* fcc iridium: GGA-PBEsol mean atomic volume 14.0 Å³/atom; vs expt.: volume 14.15 Å³/atom (diffraction)
* trigonal In2AlP3 [No. 156]: PET-MAD-S 1.6 (machine-learned potential) mean atomic volume 23.9 Å³/atom
* hexagonal molybdenum phosphide [No. 187], P = 1.5 GPa: SevenNet-0 (machine-learned potential) mean atomic volume 14.5 Å³/atom; vs expt.: MoP (P-6m2) at ambient pressure: volume 14.35 Å³/atom (diffraction)
* Ca3Mn2O7 [Cmcm], -3.6% uniaxial strain along [001]: GGA-PBE mean atomic volume 11.2 Å³/atom; vs expt.: unstrained Ca3Mn2O7 (Cmcm): volume 11.21 Å³/atom (diffraction)